Simulation summary

- GeSiN<sub>2</sub>O (001) (P2<sub>1</sub>, no. 4), 14.4 Å slab: HSE06 theoretical minimum vertical band gap 4.503 eV
- ScGeBiTe4 (R3m), sheet, 1 layer: r²SCAN (remark: doubtful: it includes the strain energy of another functional's geometry) formation energy from the elements -0.57 eV/atom
- ordered W<sub>0.5</sub>Mo<sub>0.5</sub>STe (Pm, no. 6): PBE+D3(BJ) volume 21.3 Å^3/atom
- SnAsSe3 (R-3), sheet, 1 layer: rev-vdW-DF2 electron affinity 4.82 eV
- Ta<sub>2</sub>NbGe<sub>6</sub> (001) (C222, no. 21), 20.4 Å slab: PET-OMAD-S (machine-learned potential) surface energy γ 1.75 J m-2
- OsSb<sub>2</sub>, (100)-cut slab, ca. 9 Å thick, outermost antimony exchanged for phosphorus: PBEsol mean nearest-neighbor separation 2.421 Å, thickness excluding van der Waals radii 7.514 Å, nearest-neighbour distance from a substitution site to the rest of the slab 2.175 Å
- Ag<sub>2</sub>In<sub>3</sub> (0001) (P-3m1, no. 164), 11.7 Å slab: AM05 density of states within about 0.2 eV of the Fermi energy 0.403 states/eV per atom
- B<sub>2</sub>PAs (P-4m2, no. 115), neutral native P interstitial (P<sub>i</sub>), 32 atoms per supercell, pure elements as reference: LDA (remark: doubtful: it includes the strain energy of another functional's geometry) defect formation energy 5.65 eV
- ordered Sn<sub>0.25</sub>Si<sub>0.25</sub>Ge<sub>0.5</sub> (Cm, no. 8): PBEsol calculated density 4.946 g/cm3, mean nearest-neighbor separation 2.453 Å, lattice parameter a 7.090 Å, length of lattice vector b 12.29 Å, c 6.753 Å, ∠(a, c) of the conventional cell 90.01 °
- HfZr<sub>2</sub>N<sub>4</sub> (I-42d, no. 122): PBEsol volume 15.4 Å^3/atom
- HfS<sub>3</sub>, nanosheet: PBE theoretical band-gap energy 1.06 eV
- In2GaAlSe6 (R3): PBE formation energy from the elements -0.53 eV/atom
- HfNb2CN2 (P-3m1): vdW-DF-C09 density of states within about 0.2 eV of the Fermi energy 0.359 states/eV per atom
- CaCuP (P6<sub>3</sub>/mmc, no. 194): PBEsol lattice parameter a 3.979 Å, c 7.791 Å, calculated density 4.185 g/cm3, mean nearest-neighbor separation 2.535 Å, minimum atomic pair distance r<sub>min</sub> 2.297 Å [experiment: a = 4.055 Å (X-ray diffraction)]
- CsCl-type MgSc, neutral antisite Sc on the Mg sublattice (ScMg), Mg-rich case, periodic cell with 32 atoms: r²SCAN defect formation energy 0.64 eV
- CsSnI<sub>2</sub>Br perovskite (P4/mmm, no. 123): PBEsol volume 43.9 Å^3/atom